Formula, Symmetry, System, Functional, Remark, Result, experiment
Mg2VO3, #71, -, LAK, doubtful: it includes the strain energy of another functional's geometry, formation energy -2.79 eV per atom, -
BaMgAu2Ga2, #164, -, PBEsol, doubtful, resistivity from phonons at 300 K (along c) 455.3 μΩ cm, -
MgY2Rh2, #71, -, r2SCAN, -, lowest optical phonon at the zone centre (negative if imaginary) 101.3 cm⁻¹, -
AlRhF6, R-3, +3% uniaxial strain along [1-100], GLLB-SC, -, calculated smallest direct gap 3.510 eV, -
Cs2BaCaZnSe4, #8, -, r²SCAN+D3(BJ), doubtful, hole mass (harmonic mean over directions) 1.283 m_e, -
Sc2SbAsO6, #160, (10-10) in-plane biaxial strain of +1.6%, PBEsol, -, calculated band gap 3.62 eV, -
Sc4Ga2N, #139, in the Y4Ga2N lattice, HSE06, -, density of states within about 0.2 eV of the Fermi level 0.492 states/eV per atom, -
TaRu, #129, -, r2SCAN, -, resistivity at 300 K 30.8 μΩ cm, -
LiAgAt2, #156, -, PBEsol, -, calculated band gap 1.16 eV, -
CeCuGe, #194, "(0001) in-plane biaxial strain of +1.6%, no out-of-plane cell relaxation", PET-OMat-S (machine-learned potential), -, "energy relative to the unstrained cell 6.058 meV/atom; mean in-plane stress, positive in tension 2.856 GPa", -
LaVO4, #13, in the LaTaO4 lattice, r2SCAN, -, calculated band gap 2.40 eV, "unstrained LaVO4 (monoclinic monazite, P21/c): band gap 3.4 eV (powder, 300 K, diffuse reflectance)"
Mg2Sc2Ni, #139, (001) in-plane biaxial strain of +2%, PBEsol, -, "density of states within about 0.2 eV of the Fermi level 0.551 states/eV per atom; energy relative to the unstrained cell 4.859 meV/atom; mean in-plane stress, positive in tension 2.133 GPa", -